DFT results

compound & space group & method & E_f [eV per atom] & experiment \\
\hline
Br4Cd2PtTe2 & R-3m, no. 166 & vdW-DF3-opt2 & -0.68 & - \\
MoW2 & P-3m1, no. 164 & r2SCAN & 0.00 & - \\
AgS2Y & P-421m, no. 113 & r2SCAN+rVV10 & -1.57 & - \\
KLiZn2Bi2 & P-3m1 & r2SCAN & -0.34 & - \\
AlN & Fm-3m & HSE06 & -1.37 & AlN (hexagonal, P63mc): formation enthalpy -318 kJ/mol (298.15 K) \\
Ba2AuH4 & I4/mmm & r2SCAN & -0.56 & - \\
GeP4Si5 & Imm2, no. 44 & r2SCAN & -0.07 & - \\
KCuF3 (potassium copper trifluoride) & P4/mbm, no. 127 & r2SCAN & -2.39 & - \\
B4CaFe4La & P4/mmm, no. 123 & r2SCAN+rVV10 & -0.20 & - \\
ScTc2 & Fd-3m, no. 227 & r2SCAN & -0.29 & - \\
MgSc2O4 & Pnma & r2SCAN & -3.44 & - \\
SeTe2 & P3m1, no. 156 & optB86b-vdW & 0.01 & - \\
NiOsSb4 & P21/c, no. 14 & r2SCAN & -0.08 & - \\
Ga4P4S13Se3 & P1, no. 1 & r2SCAN+rVV10 & -0.48 & - \\
VPtIn & F-43m & PBE & -0.20 & - \\
B2H2O7P2 & P21212, no. 18 & r2SCAN & -1.98 & - \\
GaPd2 & Pnma, no. 62 & r2SCAN & -0.65 & formation enthalpy -193 kJ/mol (give or take 0.021, by high-temperature direct synthesis calorimetry) \\
INb3Rb2Sn5 & P-6m2, no. 187 & r2SCAN & -0.35 & - \\
senarmontite (diantimony trioxide) & - & r2SCAN+rVV10 & -1.45 & formation enthalpy -344.3 kcal/mol for Sb4O6 (senarmontite, 298 K) \\
AgGdTe2 & P3m1, no. 156 & r2SCAN & -1.06 & - \\
CdCs2GeTe4 & I-42m, no. 121 & r2SCAN+rVV10 & -0.76 & - \\
AlAs2Ga & P3m1, no. 156 & r2SCAN+rVV10 & -0.52 & - \\
Cs2S2O7 (caesium pyrosulfate) & C2, no. 5 & r2SCAN & -1.79 & - \\
ReV & Pm-3m, no. 221 & r2SCAN & -0.44 & - \\
CuHTi & P4/nmm, no. 129 & r2SCAN & -0.30 & - \\
NaN3 & R-3m & r2SCAN & -0.13 & formation enthalpy 21.3 kJ/mol (at 298 K) \\
NaNbN2 & R-3m & r2SCANh & -0.99 & - \\
B2MoW & Amm2, no. 38 & PBE & -0.44 & - \\
ReSi2 & I4/mmm & r2SCAN & -0.15 & formation enthalpy -90.4 kJ/mol (tetragonal, 298 K, uncertainty 31.4 kJ/mol) \\
Li3VO4 (trilithium vanadate) & P-43m, no. 215 & r2SCAN & -2.53 & - \\
BeRe2Si & P4mm, no. 99 & r2SCAN & -0.31 & - \\
AsAuBa & P63/mmc, no. 194 & r2SCAN+rVV10 & -1.08 & - \\